{"formula": "MnCoNi6", "sg": "P4/mmm", "xc": "DFT-PBE", "lowest optical phonon at the zone centre (negative if imaginary) [cm⁻¹]": 152.8}
{"formula": "tetragonal TiVO4", "sg": "P-421m", "xc": "MACE-MPA-0 (machine-learned potential)", "lowest optical phonon at the zone centre (negative if imaginary) [cm⁻¹]": 17.08}
{"formula": "orthorhombic BiGaPAs", "sg": "Pmm2", "xc": "DFT-PBEsol", "lowest optical phonon at the zone centre (negative if imaginary) [cm⁻¹]": 41.12}
{"formula": "tetragonal Ga2MoO6", "sg": "P42/mnm", "xc": "DFT (r2SCAN)", "lowest optical phonon at the zone centre (negative if imaginary) [cm⁻¹]": 25.19}
{"formula": "wurtzite SiC", "case": "-0.75% isotropic strain within the (0001) plane", "xc": "DFT (r2SCAN)", "lowest optical phonon at the zone centre (negative if imaginary) [cm⁻¹]": 270.6}
{"formula": "rock salt HfN", "case": "under uniaxial strain of -3% in the [001] direction", "xc": "DFT-PBEsol", "lowest optical phonon at the zone centre (negative if imaginary) [cm⁻¹]": 494.3}
{"formula": "rhombohedral Zn2STe", "sg": "R3m", "case": "under uniaxial strain of +1.5% in the [0001] direction", "xc": "Stillinger-Weber (force field)", "lowest optical phonon at the zone centre (negative if imaginary) [cm⁻¹]": 84.68}
{"formula": "rock-salt SnSe", "sg": "Fm-3m", "case": "+1.6% biaxial strain in the (001) plane, other dimensions held", "xc": "DFT-PBEsol", "lowest optical phonon at the zone centre (negative if imaginary) [cm⁻¹]": -29.45}
{"formula": "orthorhombic MoTi3V2N6", "sg": "Pmm2", "xc": "MACE-MPA-0 (machine-learned potential)", "lowest optical phonon at the zone centre (negative if imaginary) [cm⁻¹]": -127.2}
{"formula": "orthorhombic FeTeSe", "sg": "Pmn21", "xc": "DFT-PBEsol", "lowest optical phonon at the zone centre (negative if imaginary) [cm⁻¹]": 123.0}
{"formula": "orthorhombic PbSrZr2O6", "sg": "Pmm2", "xc": "DFT-PBE", "lowest optical phonon at the zone centre (negative if imaginary) [cm⁻¹]": 49.95}
{"formula": "hexagonal IrPdGe", "sg": "P-62m", "xc": "SevenNet-l3i5 (machine-learned potential)", "lowest optical phonon at the zone centre (negative if imaginary) [cm⁻¹]": 59.30}
{"formula": "cubic perovskite BaTiO3", "case": "-1.5% isotropic strain within the (001) plane", "xc": "MACE-MPA-0 (machine-learned potential)", "lowest optical phonon at the zone centre (negative if imaginary) [cm⁻¹]": -250.9}
{"formula": "CSiO4", "sg": "F-43m", "xc": "MACE-MPA-0+D3(BJ) (machine-learned potential)", "lowest optical phonon at the zone centre (negative if imaginary) [cm⁻¹]": -208.8}
{"formula": "tetragonal Ta2CuAl5", "sg": "P4/mmm", "xc": "EAM (force field)", "lowest optical phonon at the zone centre (negative if imaginary) [cm⁻¹]": 62.01}
{"formula": "monoclinic SnGeBi4Se8", "sg": "C2/m", "xc": "GFN1-xTB (tight binding)", "lowest optical phonon at the zone centre (negative if imaginary) [cm⁻¹]": -183.2}
{"formula": "InAl4N5", "sg": "R-3m", "case": "-2.25% biaxial strain in the (0001) plane", "xc": "DFT-PBEsol", "lowest optical phonon at the zone centre (negative if imaginary) [cm⁻¹]": 120.7, "mean electronic relative permittivity": 5.856, "long-wavelength refractive index (mean over directions)": 2.420, "birefringence (extraordinary less ordinary index)": 0.103, "lab value": "Al0.8In0.2N (alloy, P63mc): electronic permittivity 4.57 (film, in the basal plane, 300 K, spectroscopic ellipsometry), size of the birefringence 0.068 (film, at 413 nm, optically positive, spectroscopic ellipsometry)"}
{"formula": "monoclinic FeNi3B4", "sg": "Pm", "xc": "PET-OMat-S (machine-learned potential)", "lowest optical phonon at the zone centre (negative if imaginary) [cm⁻¹]": 182.6}
{"formula": "hexagonal YAuO2", "sg": "P63/mmc", "case": "+1.5% isotropic strain within the (0001) plane", "xc": "DFT-PBE", "lowest optical phonon at the zone centre (negative if imaginary) [cm⁻¹]": 27.94, "mean electronic relative permittivity": 5.328, "long-wavelength refractive index (mean over directions)": 2.308, "birefringence (extraordinary less ordinary index)": -0.072}
{"formula": "Ge5Si7", "sg": "P3m1", "xc": "MACE-MPA-0 (machine-learned potential)", "lowest optical phonon at the zone centre (negative if imaginary) [cm⁻¹]": 50.60}
{"formula": "tetragonal SrAl4", "sg": "I4/mmm", "case": "+0.8% isotropic strain within the (100) plane", "xc": "DFT-PBEsol", "lowest optical phonon at the zone centre (negative if imaginary) [cm⁻¹]": 65.27}
{"formula": "tetragonal Cs2NaGaCl6", "sg": "P4/mmm", "xc": "PET-OMat-S (machine-learned potential)", "lowest optical phonon at the zone centre (negative if imaginary) [cm⁻¹]": -192.8}
{"formula": "orthorhombic Mn3SeTe2", "sg": "Imm2", "xc": "SevenNet-0 (machine-learned potential)", "lowest optical phonon at the zone centre (negative if imaginary) [cm⁻¹]": 35.31}
{"formula": "rhombohedral In2CS", "sg": "R3m", "xc": "SevenNet-l3i5+D3(BJ) (machine-learned potential)", "lowest optical phonon at the zone centre (negative if imaginary) [cm⁻¹]": 72.94}
{"formula": "Pd3Cu", "sg": "Cmmm", "xc": "PET-OMat-S (machine-learned potential)", "lowest optical phonon at the zone centre (negative if imaginary) [cm⁻¹]": 76.98}
{"formula": "orthorhombic GeMoN2F4", "sg": "Amm2", "xc": "PET-MAD-S 1.6+D3(BJ) (machine-learned potential)", "lowest optical phonon at the zone centre (negative if imaginary) [cm⁻¹]": 63.13}
{"formula": "tetragonal ScAu2", "sg": "I4/mmm", "xc": "PET-OMat-S (machine-learned potential)", "lowest optical phonon at the zone centre (negative if imaginary) [cm⁻¹]": 87.65}
{"formula": "trigonal Si3C2Ge", "sg": "P3m1", "xc": "MACE-MPA-0 (machine-learned potential)", "lowest optical phonon at the zone centre (negative if imaginary) [cm⁻¹]": 41.44}
{"formula": "cubic Si3C5", "sg": "P-43m", "xc": "SevenNet-l3i5 (machine-learned potential)", "lowest optical phonon at the zone centre (negative if imaginary) [cm⁻¹]": 363.4}
{"formula": "trigonal AlCoTeSe", "sg": "P3m1", "xc": "PET-OMat-S (machine-learned potential)", "lowest optical phonon at the zone centre (negative if imaginary) [cm⁻¹]": 73.59}
{"formula": "anatase-type ZrO2", "case": "(001)-plane biaxial strain: +2%, cell clamped out of plane", "xc": "DFT-PBEsol", "lowest optical phonon at the zone centre (negative if imaginary) [cm⁻¹]": 133.3, "mean electronic relative permittivity": 4.494, "long-wavelength refractive index (mean over directions)": 2.120, "birefringence (extraordinary less ordinary index)": -0.036, "lab value": "unstrained ZrO2 (phase not stated): electronic permittivity 4.84, refractive index 2.2 (at 633 nm), size of the birefringence 0.07"}
{"formula": "TiTaRu2", "sg": "P4/mmm", "case": "+2% uniaxial strain along [001], other dimensions held", "xc": "DFT-PBE", "lowest optical phonon at the zone centre (negative if imaginary) [cm⁻¹]": 107.3}